With DFT (r2SCAN), we obtain for rhombohedral Sc₂TeS [R3m] a bulk modulus of 86 GPa. Calculations on Zr2(BO4)(AsO4) [I-4m2] with DFT (r2SCAN) yield a bulk modulus of 217 GPa. Calculations on hexagonal Hf₂MgN₃ [P6₃/mmc] with DFT (r2SCAN) yield a bulk modulus of 212 GPa. Calculations on Li2Pd5In2 [P4/mmm] with DFT (r2SCAN) yield a bulk modulus of 110 GPa. With DFT (PBEsol), we obtain for tetragonal Ga₆ZrHf [I4mm] a bulk modulus of 110 GPa. Calculations on orthorhombic Ni₆Dy₃CaP₆O₂ [Pmma] with DFT (r2SCAN) yield a bulk modulus of 91 GPa. With r2SCAN+rVV10, we obtain for rhombohedral Sc₂GeTe [R3̄m] a bulk modulus of 74 GPa. With r2SCAN+rVV10, we obtain for orthorhombic PbAu₂P₂ [Cmcm] a bulk modulus of 98 GPa. With r2SCAN+rVV10, we obtain for monoclinic SnCdAg₂Se₃S [Cm] a bulk modulus of 53 GPa. Calculations on monoclinic NbIrCa₂O₆ [P2₁/c] with DFT (r2SCAN) yield a bulk modulus of 191 GPa. With DFT (LDA), we obtain for NbB2 [I41/amd] a bulk modulus of 318 GPa. With r2SCAN+rVV10, we obtain for trigonal lead(IV) sulfide [P3̄m1] a bulk modulus of 34 GPa. With r2SCAN+rVV10, we obtain for hexagonal HfTe [P6̄m2] a bulk modulus of 112 GPa. Calculations on Zn3TeS2 [Cc] with DFT (r2SCAN) yield a bulk modulus of 66 GPa. Calculations on KLi2YP2 [P-3m1] with r2SCAN+rVV10 yield a bulk modulus of 41 GPa. With DFT (r2SCAN), we obtain for tetragonal V₃Hg₂Sr₂KO₁₂ [I4₁/acd] a bulk modulus of 83 GPa. Calculations on monoclinic Pb₇Sb₂F₂₀ [C2/m] with r2SCAN+rVV10 yield a bulk modulus of 61 GPa. Calculations on orthorhombic iron diantimonide [Pnnm] with DFT (PBEsol) yield a bulk modulus of 120 GPa. Experiment gives FeSb2 (Pnnm) a bulk modulus of 84 GPa (orthorhombic marcasite-type, high-pressure compression experiment). Calculations on monoclinic AlGaTe₅ [Cm] with r2SCAN+rVV10 yield a bulk modulus of 21 GPa. With r2SCAN+U, we obtain for cubic Cr₄AlLiO₈ [F4̄3m] a bulk modulus of 178 GPa. Calculations on rhombohedral Sn₂NaS₄ [R3̄m] with DFT (r2SCAN) yield a bulk modulus of 29 GPa. Calculations on orthorhombic RhCuTe [Pnma] with r2SCAN+rVV10 yield a bulk modulus of 119 GPa. Calculations on monoclinic Bi₂Mg₄K₂TeSe [P2₁] with r2SCAN+rVV10 yield a bulk modulus of 27 GPa. Calculations on orthorhombic TiSc₂N₃ [Immm] with DFT (r2SCAN) yield a bulk modulus of 239 GPa.